According to PBEsol, CdCu2S4Si [No. 31] has a computed widest DOS gap near the Fermi level EF of 1.068 eV and a computed HOMO-LUMO energy gap ΔEHL of 1.068 eV. As measured, it has a band gap of 2.45 eV (orthorhombic).
According to HLE17, ScTeI [P3m1] has a computed widest DOS gap near the Fermi level EF of 1.601 eV and a computed HOMO-LUMO energy gap ΔEHL of 1.601 eV.
At the r2SCAN level, Cu_Sn in rutile O2Sn [No. 136] (1 out of 8) (remark: doubtful) shows a computed widest DOS gap near the Fermi level EF of 1.047 eV. In experiments on undoped O2Sn (P42/mnm), the band gap is 3.5 eV (approximate).
According to WC, LaInF6 [Fm-3m] has a computed widest DOS gap near the Fermi level EF of 6.172 eV and a computed HOMO-LUMO energy gap ΔEHL of 6.172 eV.
At the PBEsol level, V_Cl^× (site 1 of 3) in BaCl5Gd [No. 15] (supercell of 28 atoms) shows a computed widest DOS gap near the Fermi level EF of 3.262 eV and a computed HOMO-LUMO energy gap ΔEHL of 0.000 eV.
At the HISS+SOC level, Sn substituting for Si (site 5 of 8) in GeSi8C [Cm] (2.08% Sn) shows a computed widest DOS gap near the Fermi level EF of 0.598 eV and a computed HOMO-LUMO energy gap ΔEHL of 0.598 eV.
At the PBEsol level, Te_As (site 3 of 4) in As4Ga4SZn [No. 160] (1 out of 16) shows a computed widest DOS gap near the Fermi level EF of 0.342 eV and a computed HOMO-LUMO energy gap ΔEHL of 0.000 eV.
At the r2SCAN0 level, calciotantite (CaO11Ta4) shows a computed widest DOS gap near the Fermi level EF of 6.202 eV and a computed HOMO-LUMO energy gap ΔEHL of 6.202 eV. In experiments on CaO11Ta4 (P6322), the band gap is 4.5 eV (optical transmission).
According to GW (G0W0@r2SCAN), S_O (site 3 of 3) in KLaO6Ti2 [No. 38] (1 out of 24) has a computed widest DOS gap near the Fermi level EF of 3.657 eV and a computed HOMO-LUMO energy gap ΔEHL of 3.657 eV.
According to HSE06, Ge_Si^× (site 7 of 7) in GeSi13 [No. 1] (supercell of 42 atoms) has a computed widest DOS gap near the Fermi level EF of 1.132 eV and a computed HOMO-LUMO energy gap ΔEHL of 1.132 eV.
At the HSE06 level, F6LiScTl2 [No. 225] shows a computed widest DOS gap near the Fermi level EF of 5.620 eV and a computed HOMO-LUMO energy gap ΔEHL of 5.620 eV.
At the HSE06 level, SrAg2Te2 [I4/mmm] shows a computed widest DOS gap near the Fermi level EF of 1.258 eV and a computed HOMO-LUMO energy gap ΔEHL of 1.258 eV.
According to GW (G0W0@PBE), Na_Li^× in LiNaRb2Te2 [No. 115] (supercell of 24 atoms) has a computed widest DOS gap near the Fermi level EF of 3.333 eV and a computed HOMO-LUMO energy gap ΔEHL of 3.333 eV.
At the HSE06 level, Ga2In2N11OSc8 [No. 8] (remark: doubtful: the k-mesh, or the interpolation on it, may be too coarse) shows a computed widest DOS gap near the Fermi level EF of 1.973 eV.
According to PBEsol, C6HfSi2Ti3 [No. 156] has a computed widest DOS gap near the Fermi level EF of 0.763 eV and a computed HOMO-LUMO energy gap ΔEHL of 0.763 eV.
At the HISS level, Ag2GaInTe4 [No. 121] shows a computed widest DOS gap near the Fermi level EF of 0.981 eV and a computed HOMO-LUMO energy gap ΔEHL of 0.981 eV. When AgGa0.5In0.5Te2 (alloy, I-42d) is measured, the band gap is 1.12 eV (film, 295 K, optical absorption edge).
At the AM05 level, Cd2Zn3Te5 [R3m] shows a computed widest DOS gap near the Fermi level EF of 0.892 eV and a computed HOMO-LUMO energy gap ΔEHL of 0.892 eV. In experiments on Cd0.4Zn0.6Te (alloy, zinc blende, F-43m), the optical gap is 1.7 eV (film, direct; thermally evaporated, annealed at 400 C in Ar, UV-VIS-NIR spectroscopy).
At the HSE06 level, MgPb5SSe5 [No. 10] shows a computed widest DOS gap near the Fermi level EF of 0.781 eV and a computed HOMO-LUMO energy gap ΔEHL of 0.781 eV.
According to CAM-B3LYP, La2MnNiO6 [P21/c] has a computed widest DOS gap near the Fermi level EF of 5.904 eV, a computed HOMO-LUMO energy gap ΔEHL of 5.904 eV and a maximum local spin moment of 2.782 μB. Measurements on it find a band gap of 1.4 eV. Measurements on La2MnNiO6 (double perovskite) find an ordered moment of 3 μB (ceramic, for Mn, neutron diffraction).
According to revPBE0, CdHgSeTe [No. 3] has a computed widest DOS gap near the Fermi level EF of 1.395 eV and a computed HOMO-LUMO energy gap ΔEHL of 1.395 eV.
According to LDA, Ca5P3H [P63/mcm] has a computed widest DOS gap near the Fermi level EF of 0.522 eV and a computed HOMO-LUMO energy gap ΔEHL of 0.522 eV.
According to HSE06, AsBiTe4Tl2 [No. 10] has a computed widest DOS gap near the Fermi level EF of 0.539 eV and a computed HOMO-LUMO energy gap ΔEHL of 0.539 eV.
According to PBEsol, V_Cd^× (site 1 of 3) in Cd3Te4Zn [No. 6] (supercell of 32 atoms) (remark: doubtful: the moment doesn't fit the electron count, so bands are partly filled on this k-mesh) has a computed widest DOS gap near the Fermi level EF of 0.763 eV and a computed HOMO-LUMO energy gap ΔEHL of 0.000 eV.
At the vdW-DF3-opt2 level, I_Se (site 2 of 4) in Ga3In5S4Se4 [No. 1] (1 out of 8) shows a computed widest DOS gap near the Fermi level EF of 0.322 eV and a computed HOMO-LUMO energy gap ΔEHL of 0.000 eV.